Calculated properties

Task: estimate the r2SCAN+U+rVV10 result for lithium manganese(III) oxide (space group P-1, no. 2).
Answer: volume 10 Å³ per atom
Experiment gives LiMnO2 (Pmmn) a volume of 9.17 Å³/atom (diffraction).